Ca3PbF8 (space group Pm-3m), +0.8% biaxial strain in the (001) plane | HSE06 | calculated VBM–CBM gap 6.42 eV
Al2LiMg3Zn6 (space group R3m, #160) | HSE06 | volume per atom 17.0 Å³ per atom
GaLa4PS2 (space group P2/m, #10), using the Y4GaPS2 cell parameters | r²SCAN+SOC | density of states within about 0.2 eV of the Fermi energy 0.339 states/eV per atom
Z-phase CrNNb | PBEsol | volume per atom 10.9 Å³ per atom [experiment: volume 11.36 Å³/atom (diffraction)]